Computed values

MACE-MPA-0 (machine-learned potential) predicts that ZrCuGa (Pnma) has a shear modulus (VRH average) of 57.97 GPa, a Hill-averaged Young's modulus of 148.3 GPa, a Poisson's ratio (Hill) of 0.279, a longitudinal acoustic velocity (polycrystalline average) of 5.047 km s⁻¹, a speed of sound (shear waves, polycrystal) of 2.794 km s⁻¹ and a Debye temperature (elastic) of 362.3 K.
HSE06 hybrid DFT gives the (100) face of CsCo2P2 (I4/mmm) (3.6 Å slab) (remark: doubtful: it includes the strain energy of another functional's geometry) a γ_surf of 1.1 J/m².
r2SCAN meta-GGA gives Fe substituting for Re in ReAgF6 (R-3) (1 in 4) (remark: doubtful: two programs disagree under PBEsol) a largest on-site spin moment of 3.908 μB.
r2SCAN+rVV10 gives a N_{i}^{0} center in HfCrAl4 (Pmma) (24-site supercell, all Δμ = 0 relative to the elemental phases) a formation enthalpy of -1.3 eV.
HISS predicts that the (001) surface of SrO2 (Immm) (9.7 Å film) (remark: doubtful: it includes the strain energy of another functional's geometry) has a γ_surf of 0.7 J/m².
r2SCAN+D3(BJ) predicts that a Sb_{i}^{0} center in YSb4Te7 (P-3m1) (36-atom supercell) has a D(E) averaged from about 0.4 eV below to about 0.4 eV above E_F of 0.177 states/eV per atom.
DFT (PBEsol) gives CaZnAs (C2/m) a m_e* of 0.37 mₑ.
optPBE-vdW gives MoFeRh14 (P4/mmm) a D(E) averaged from about 0.4 eV below to about 0.4 eV above E_F of 1.240 states/eV per atom, an electron spin polarization in an energy window around E_F of 2.96 % and a largest on-site spin moment of 2.900 μB.
r2SCAN meta-GGA predicts that a Ga_{Co} center in ScCo4Al (F-43m) (1 out of 16) has a D(E) averaged from about 0.4 eV below to about 0.4 eV above E_F of 0.799 states/eV per atom, an electron spin polarization in an energy window around E_F of -41.07 % and a largest on-site spin moment of 1.795 μB.
DFT (PBEsol) predicts that the (010) face of ScInN2 (Pmc2_1) (18.3 Å slab) has an electron affinity of 4.1 eV.
r2SCAN meta-GGA gives CrGe2 (Pnma) a bulk modulus B_0 of 156 GPa.
In the lab, SrCrO4 (P21/c) shows a band gap of 2.44 eV (powder, UV-visible diffuse reflectance). HSE06 hybrid DFT gives strontium chromate(VI) (Imma) a computed VBM–CBM gap of 4.2 eV.
AK13 predicts that a Ta_{W} center in Mg3WN4 (Pmn2_1) (1 out of 4) has a net magnetic moment of the simulation cell (spin only) of 1 μB and a largest on-site spin moment of 0.201 μB.
SevenNet-l3i5 (machine-learned potential) predicts that a Ga_{Zn} center (site 2 of 2) in Zn3Ta2O8 (C2/c) (1 out of 6) has a substitution energy of 0.6 eV.
r2SCAN meta-GGA gives ZrNb3Ti2Ge4 (Amm2) a mass per unit volume of 7.446 g/cm^3, an avg. NN distance r_NN of 2.606 Å, a lattice constant a of 3.617 Å, a cell parameter along the b axis of 9.624 Å, a c of 9.690 Å and an average distance d_avg from Zr to the 6 nearest atoms of 2.743 Å.
BEEF-vdW gives BeAg2SnTe4 (I-4) an enthalpy of formation of -0.2 eV/atom.
SCAN predicts that a Vac_{Pd}^{0} center in Bi2Pd (Fm-3m) (24-atom supercell) has a D(E) averaged from about 0.4 eV below to about 0.4 eV above E_F of 0.399 states/eV per atom.
HSE06+D3 gives a sheet of ZnPS3 (P-1) (2 layers) a computed minimum direct energy gap of 4.215 eV.
r2SCAN meta-GGA gives Au substituting for Cd in CdSiP2 (I-42d) (1 in 10) a lattice constant a of 5.689 Å, a c of 10.41 Å, an average bond length at the dopant site (4 nearest neighbors) of 2.456 Å and a change in cell volume per atom of -0.843 %.
MS-B86bl predicts that the (100) face of HfWTi2O8 (Cmmm) (9.9 Å slab) (remark: doubtful: it includes the strain energy of another functional's geometry) has a γ_surf of 0.9 J/m².
vdW-DF3-opt2 predicts that ZrPt2S6 (C2/m) (remark: doubtful: it includes the strain energy of another functional's geometry) has an enthalpy of formation of -0.9 eV/atom.
r2SCAN meta-GGA gives a Zn_{Li} center in lithium triniobate (P2_1/m) (1 out of 4) a substitution energy of 2.4 eV.
SOGGA11 gives Na2PbI4 (Cmmm) (remark: doubtful) a relative permittivity ε_r (electronic contribution, averaged over directions) of 3.649 and a long-wavelength refractive index n_∞ averaged over polarisation directions of 1.910.
DFT (PBEsol) gives Pd8SnAs2 (P-1) a lowest zone-center optical phonon frequency (negative if imaginary) of 64.04 1/cm.
r2SCAN+SOC predicts that Y2Au2Zn2Hg (C2/m) (remark: doubtful: it includes the strain energy of another functional's geometry) has an enthalpy of formation of -0.7 eV/atom.
HSE06 hybrid DFT predicts that ZrGa2Al (I-4m2) has a computed VBM–CBM gap of 0.0 eV.
DFT (PBEsol) predicts that the (010) surface of KCl2 (C2/m) (10.8 Å film) has an ionization potential (IP) of 5.4 eV.
HSE06 hybrid DFT predicts that a Zn_{Mo}^{0} center in MoPd6Zn (P4/mmm) (32-site supercell, all Δμ = 0 relative to the elemental phases) (remark: doubtful: it includes the strain energy of another functional's geometry) has a formation enthalpy of -1.6 eV.
r2SCAN meta-GGA gives the (11-20) surface of AgInSn (R3m) (5.0 Å film) a work function φ of 4.1 eV.
DFT (PBEsol) predicts that Ta3TiMo5 (Cm) has a cell volume per atom of 16 Å^3/atom.
r2SCAN meta-GGA predicts that an As_{Bi} center in Pd3Bi3Sb (R-3) (1 out of 12) (remark: doubtful: it includes the strain energy of another functional's geometry) has a substitution energy of 0.2 eV.
HSE06 hybrid DFT predicts that the (110) surface of BaAg2Sb2 (P4/nmm) (9.5 Å film) (remark: doubtful: it includes the strain energy of another functional's geometry) has a γ_surf of 0.6 J/m².